Q: What does r2SCAN meta-GGA give for hexagonal tungsten rhenium carbide WRe$_{3}$C (P$\bar{6}$m2, No. 187)?
A: The total magnetic moment per atom is 0.00 μB/atom.

Q: What does r2SCAN meta-GGA give for rhombohedral Ga$_{3}$Co$_{16}$Ti$_{8}$Ge$_{4}$C$_{2}$ (R$\bar{3}$m, No. 166)?
A: The total magnetic moment per atom is 0.45 μB/atom.

Task: estimate the r2SCAN meta-GGA result for cubic thallium tantalum sulfide Tl$_{3}$TaS$_{4}$ (P$\bar{4}$3m, No. 215).
Answer: total magnetic moment per atom 0.00 μB/atom

Task: estimate the r2SCAN meta-GGA result for orthorhombic rubidium lithium yttrium oxide Rb$_{4}$LiYO$_{4}$ (I222, No. 23).
Answer: total magnetic moment per atom 0.00 μB/atom

Q: What does DFT (PBEsol) give for tetragonal UAsS (P4/nmm, No. 129) (remark: the magnetic order is undecided)?
A: The total magnetic moment per atom is 0.75 μB/atom.
As measured, UAsS (P4/nmm) has a saturation moment per atom of 0.39 μB (4.2 K, spontaneous moment from easy-axis magnetisation).

Task: estimate the HSE06 hybrid DFT result for trigonal CaB$_{2}$H$_{8}$ (P3$_{1}$21, No. 152).
Answer: total magnetic moment per atom 0.00 μB/atom

Q: What does DFT (PBE) give for tetragonal neodymium iridium aluminum silicide NdIrAl$_{4}$Si$_{2}$ (P4/mmm, No. 123) (remark: 4f moments left out)?
A: The total magnetic moment per atom is 0.00 μB/atom.

Q: What does DFT (PBE) give for rhombohedral sodium bismuth sulfide Na$_{3}$BiS$_{3}$ (R3c, No. 161)?
A: The total magnetic moment per atom is 0.00 μB/atom.

Q: What does r²SCAN+rVV10 give for monoclinic thorium hafnium telluride ThHfTe$_{5}$ (P2$_{1}$/m, No. 11)?
A: The total magnetic moment per atom is 0.00 μB/atom.

Q: What does r²SCAN+U give for orthorhombic Mn$_{2}$SO$_{5}$H$_{2}$ (Pnma, No. 62)?
A: The total magnetic moment per atom is 0.00 μB/atom.

Q: What does r2SCAN meta-GGA give for orthorhombic lithium niobium oxide LiNbO$_{3}$ (Ama2, No. 40)?
A: The total magnetic moment per atom is 0.00 μB/atom.

Q: What does r2SCAN meta-GGA give for tetragonal gadolinium mercury nitride Gd$_{6}$Hg$_{2}$N (P4/mmm, No. 123)?
A: The total magnetic moment per atom is 5.13 μB/atom.